Computed values

Compound	Symmetry	Case	Method	Remark	Result	observed
Pt2Ti2GeSi	No. 115	+1.5% biaxial strain in (001), no Poisson relaxation	PW91	-	energy relative to the unstrained cell 8.373 meV/atom; mean in-plane stress, positive in tension 4.931 GPa	-
ordered Sn1.5Ge1.5N4	No. 6	+1.5% isotropic strain within the (001) plane	BLYP	-	mean electron effective mass 0.15 electron masses	-
tetragonal silver indium sulfide	-	+1% isotropic strain within the (110) plane	PBEsol	doubtful: the gap is so narrow that the bands may be inverted	hole mass (harmonic mean over directions) 0.144 m_e	-
gallium arsenide	-	-	PBE	-	volume 24.0 Å³ per atom	volume = 22.59 Å³/atom (diffraction)
TaNb5Mo6Al4	C2	+2.4% biaxial strain in the (001) plane	PBE	-	volume 16.9 Å³ per atom	-
HgSrPBr	No. 25	+1% [010] uniaxial strain	MACE-MPA-0+D3(BJ) (machine-learned potential)	-	energy relative to the unstrained cell 0.799 meV/atom; uniaxial stress, positive in tension 0.828 GPa	-
Li4GeCS6	No. 8	-	PBE	-	mean distance from the Li site to its first shell of neighbours 2.452 Å	-
Al4P3Sb	Amm2	-	GFN1-xTB (tight binding)	-	volume 22.1 Å³ per atom	-
WTaTi	No. 74	-2.4% [001] uniaxial strain	PBEsol	-	lattice constant a 5.188 Å; lattice constant b 5.318 Å; lattice constant c 7.187 Å; density 13.82 g/cm³; mean distance to the nearest neighbour 2.719 Å; shortest distance from Ta to its first shell of neighbours 2.988 Å	-
ordered Ga0.25Al0.75Sb	No. 9	-	TPSS	doubtful	mean electron effective mass 0.09 electron masses	-
TaVCSi	R3m	+2.25% biaxial strain in the (0001) plane	MACE-MPA-0 (machine-learned potential)	-	volume 13.3 Å³ per atom	-
GaCu2Ag3Ni2	No. 47	-	PBEsol	-	density of states at the Fermi level 0.310 states/eV per atom	-